Computed values

## AgCu (P4/nmm)
DFT-PBEsol results
cell volume per atom: 14.0 Å³/atom

## YAlGa2N4 (R-3m)
PET-MAD-S 1.6 (machine-learned potential) results
cell volume per atom: 10.4 Å³/atom

## hexagonal WPb₂ (P6₂22)
EAM (force field) results
remark: doubtful: it relaxed to a cell whose proportions differ from the given one's by over 8%
cell volume per atom: 25.9 Å³/atom

## ScGaN2 (P3m1)
MACE-MPA-0 (machine-learned potential) results
cell volume per atom: 13.1 Å³/atom

## monoclinic CsSc₃Au₂Te₆ (C2/m)
DFT (LDA) results
cell volume per atom: 28.8 Å³/atom

## hcp Pd (P63/mmc)
PET-OMAD-S (machine-learned potential) results
cell volume per atom: 14.6 Å³/atom
experiment: Pd (Fm-3m): volume 14.75 Å³/atom (diffraction)

## tetragonal SnF₂ (P4₁2₁2)
SevenNet-0 (machine-learned potential) results
cell volume per atom: 19.3 Å³/atom
experiment: SnF2 (P212121): volume 18.11 Å³/atom (diffraction)

## Na2Te (Fm-3m)
DFT-PBEsol results
cell volume per atom: 31.6 Å³/atom
experiment: volume 32.42 Å³/atom (diffraction)

## hcp Ti
PET-OMAD-S (machine-learned potential) results
cell volume per atom: 16.7 Å³/atom
experiment: volume 17.64 Å³/atom (diffraction)

## orthorhombic AuAg₉InBi (Amm2)
DFT-PBEsol results
cell volume per atom: 18.0 Å³/atom

## hexagonal LaIr₃B₂ (P6/mmm)
DFT-r2SCAN results
cell volume per atom: 13.9 Å³/atom
experiment: volume 13.82 Å³/atom (diffraction)

## monoclinic SrCa₅ (C2/m)
PET-OMat-S (machine-learned potential) results
cell volume per atom: 44.1 Å³/atom